First-principles data

With rev-vdW-DF2, we obtain for TlSbSe2 (R-3m) a volume per atom of 29.2 Å^3/atom. As measured, TlSbSe2 (Cmmm) has a volume of 28.21 Å³/atom (diffraction). With PET-OMat-S (machine-learned potential), we obtain for ScAl2N3 (P3m1) a volume per atom of 12.0 Å^3/atom. Calculations on ZrNb5CN5 (P4mm) (-0.8% uniaxial strain along [001]) with MACE-MPA-0 (machine-learned potential) yield a volume per atom of 11.3 Å^3/atom. Calculations on Zr4C3N (R-3m) (-1.6% biaxial strain in the (10-10) plane) with MACE-MPA-0 (machine-learned potential) yield a volume per atom of 12.7 Å^3/atom. Calculations on trigonal platinum dibismuthide (P31m) (-2% biaxial strain in the (0001) plane) with PBE yield a volume per atom of 26.7 Å^3/atom. Measurements on unstrained PtBi2 (Pa-3) find a volume of 25.08 Å³/atom (diffraction). With LDA, we obtain for PbSc2B2O7 (R32) a volume per atom of 16.2 Å^3/atom. Calculations on ZnCdC2O6 (R-3) with PBEsol yield a volume per atom of 10.4 Å^3/atom. With SevenNet-0+D3(BJ) (machine-learned potential), we obtain for CuZrTeO6 (P42nm) a volume per atom of 11.9 Å^3/atom. Calculations on NaLiCu2Se2 (P4mm) (-3% uniaxial strain along [001]) with PW91 yield a volume per atom of 18.0 Å^3/atom. With PET-OMAD-S (machine-learned potential), we obtain for GeSi3C3Sn (Cm) (+2.25% biaxial strain in the (001) plane) a volume per atom of 14.4 Å^3/atom. With PBE, we obtain for Mg2TiSiO6 (R3) (+0.8% biaxial strain in the (10-10) plane) a volume per atom of 9.8 Å^3/atom. Calculations on Ni3Ag3GaBi (Pmm2) (at 2.5 GPa) with PBE yield a volume per atom of 16.5 Å^3/atom.